Calculated properties

A15 Ta₃Au was studied in GGA-PBE, where its cell volume per atom equals 18 Å^3/atom. As measured, it has a volume of 17.78 Å³/atom (diffraction).

Co₂(AsO₄)Cl [I4₁/amd] was studied in r2SCAN+U, where its cell volume per atom equals 14 Å^3/atom. Experiment gives Co2(AsO4)Cl (P21/m) a volume of 13.98 Å³/atom (diffraction).

Within rev-vdW-DF2, PbBiO₂I [Cmcm] is found to have a cell volume per atom of 23 Å^3/atom.

K₂NaNiF₆ [Fm3̄m] was studied in r2SCAN meta-GGA, where its cell volume per atom equals 14 Å^3/atom.

Rb₂PtS₂ [Immm] was studied in r2SCAN meta-GGA, where its cell volume per atom equals 26 Å^3/atom. Experimentally, Rb2PtS2 (Immm) has a volume of 26.33 Å³/atom (diffraction).

Sr2Fe2O5 [I4/mmm] was studied in r2SCAN+rVV10, where its cell volume per atom equals 13 Å^3/atom. In the lab, Sr2Fe2O5 (Ima2) shows a volume of 13.57 Å³/atom (diffraction).

TiMoAs2 [P21/m] was studied in r2SCAN meta-GGA, where its cell volume per atom equals 17 Å^3/atom.

PtGeS [Pca2₁] was studied in r2SCAN+rVV10, where its cell volume per atom equals 17 Å^3/atom.